Computed values

Compound & Space group & Case & Functional & Remark & Result & measured \\
\hline
C10H8Br2I2N2Pd & P-1, triclinic & - & DFT (LDA) & doubtful & m_h* (harmonic average over directions) 5.168 m0 & - \\
Hf3Al & Pm-3n & - & DFT (r2SCAN) & - & crystallographic density D_x 11.40 g/cc; mean nearest-neighbour distance 2.817 Å; a-axis lattice constant 5.472 Å; average distance from the Hf site to its 14 nearest neighbors 3.180 Å & - \\
CaGaIrSn & Cmc2_1, orthorhombic & at 2 GPa & hybrid DFT (HSE06) & - & average volume per atom 20.1 Å³/atom & - \\
FeGaPdRh & F-43m, cubic & - & LDA (VWN) & - & total magnetic moment per atom 0.84 μB per atom & - \\
MnO4Rb3 & I-42m, tetragonal & at 2 GPa & hybrid DFT (HSE06) & - & relative volume variation -5.429 % & - \\
LiMoZr2 & P4/mmm, tetragonal & - & DFT-PBEsol & doubtful: it relaxed to a cell whose proportions differ from the given one's by over 8% & average volume per atom 18.7 Å³/atom & - \\
K3Ba6SbP2O3 & C2/m & - & DFT (r2SCAN) & - & average volume per atom 29.0 Å³/atom & - \\
ordered Hf0.2Zr0.4Ti0.4O2 & R3m, rhombohedral & - & mBEEF & - & computed lowest direct bandgap 2.287 eV & - \\
AgAuK2O2 & C2/m, monoclinic & - & hybrid DFT (HSE06) & - & formation enthalpy -0.80 eV per atom & - \\
orthorhombic tridymite (silica) & C222_1, orthorhombic & - & rev-vdW-DF2 & - & computed lowest direct bandgap 6.144 eV & SiO2 (P42/mnm): optical gap = 8.75 eV (single crystal, 290 K, optical absorption threshold) \\
B2MgTe4 & I4/m, tetragonal & - & DFT (r2SCAN) & - & formation enthalpy -0.01 eV per atom & - \\
Co12CrSn3 & P4/mmm, tetragonal & - & SevenNet-l3i5 (machine-learned potential) & - & average volume per atom 12.6 Å³/atom & - \\
La2ZrO2 & I4/mmm & - & hybrid DFT (HSE06) & without LO-TO splitting & maximum zone-center phonon frequency (no LO-TO splitting) 466 cm⁻¹ & - \\
ordered Zr0.5Ti0.5GeSe & P4mm, tetragonal & - & DFT-PBEsol & - & average volume per atom 17.6 Å³/atom & - \\
Cs2F6NaRh & Fm-3m, cubic & - & DFT-PBEsol & - & average volume per atom 16.4 Å³/atom & - \\
La2NOPd4Si4 & P4/mmm, tetragonal & - & MACE-MPA-0 (machine-learned potential) & - & average volume per atom 16.3 Å³/atom & - \\
AuIn4Pd2 & C2/m, monoclinic & - & hybrid DFT (HSE06) & - & DOS near E_F (about ±0.2 eV) 0.344 states/eV per atom & - \\
PbGeSi3 & Imm2 & - & PET-OMat-S (machine-learned potential) & - & average volume per atom 24.7 Å³/atom & - \\
Al2BIn2P5 & Cm, monoclinic & (010) plane strained biaxially by +2.4% & DFT (r2SCAN) & - & E_strain 13.75 meV per atom; average in-plane stress (σ_xx + σ_yy)/2 (tensile > 0) 4.475 GPa & - \\
Al2Ti & Pmmn, orthorhombic & (001) plane strained biaxially by +0.75% & PET-OMAD-S (machine-learned potential) & - & E_strain 1.097 meV per atom; average in-plane stress (σ_xx + σ_yy)/2 (tensile > 0) 1.432 GPa & - \\
Au4MnTe4 & I-42m & - & MACE-MPA-0 (machine-learned potential) & - & average volume per atom 28.6 Å³/atom & - \\
ordered LiAuSe0.5S0.5 & C2/m, monoclinic & +1% biaxial strain in (010), no Poisson relaxation & hybrid DFT (HSE06) & doubtful: two programs disagree under PBEsol & computed bandgap 1.96 eV & - \\
Ca2Co2Mg & Immm, orthorhombic & - & DFT-PBEsol & - & total magnetic moment per atom 0.29 μB per atom & - \\
Cu3Pb3Se5Te & P3m1, trigonal & - & MS0 & doubtful: it includes the strain energy of another functional's geometry & formation enthalpy -0.13 eV per atom & - \\